Within r²SCAN, a neutral sulfur vacancy (VS) in Bi2O2S (No. 139) (25-atom cell) is found to have a theoretical maximum gap around the Fermi energy of 1.046 eV and a theoretical energy of the lowest unoccupied state relative to the highest occupied state of 0.000 eV.

A neutral silicon-on-germanium antisite defect (SiGe) in GeSi4C5 (No. 119) (50-atom cell) was studied in HSE06@PBE, where its theoretical maximum gap around the Fermi energy equals 2.303 eV and its theoretical energy of the lowest unoccupied state relative to the highest occupied state equals 2.303 eV.

A barium atom occupying a strontium lattice site (BaSr) in SrPb3S2Se2 (No. 166) (1 in 4) was studied in RPBE, where its theoretical maximum gap around the Fermi energy equals 0.758 eV and its theoretical energy of the lowest unoccupied state relative to the highest occupied state equals 0.758 eV.

Within GGA-PBEsol, ZrSiC2 (No. 156) is found to have a theoretical maximum gap around the Fermi energy of 0.810 eV and a theoretical energy of the lowest unoccupied state relative to the highest occupied state of 0.810 eV.

Cd3S2Se (No. 156) was studied in r²SCAN, where its theoretical maximum gap around the Fermi energy equals 1.104 eV and its theoretical energy of the lowest unoccupied state relative to the highest occupied state equals 1.104 eV.

Within GGA-PBEsol, a neutral titanium vacancy (VTi) (site 1 of 2) in BaSr2Ti3O9 (No. 164) (30-atom cell) is found to have a theoretical maximum gap around the Fermi energy of 1.929 eV and a theoretical energy of the lowest unoccupied state relative to the highest occupied state of 0.000 eV.

In the lab, AgAlS2 (I-42d) shows a band gap of 3.19 eV (the energy of the direct band-edge exciton, at 300 K, by thermoreflectance spectroscopy, on a single crystal). Within HSE06@PBE, chalcopyrite AgAlS2 (No. 122) is found to have a theoretical maximum gap around the Fermi energy of 3.110 eV and a theoretical energy of the lowest unoccupied state relative to the highest occupied state of 3.110 eV.

A neutral Ga vacancy (site 2 of 2) in Al3InGa2N6 (P1) (36-atom cell) was studied in GGA-PBE, where its theoretical maximum gap around the Fermi energy equals 1.540 eV and its theoretical energy of the lowest unoccupied state relative to the highest occupied state equals 0.000 eV.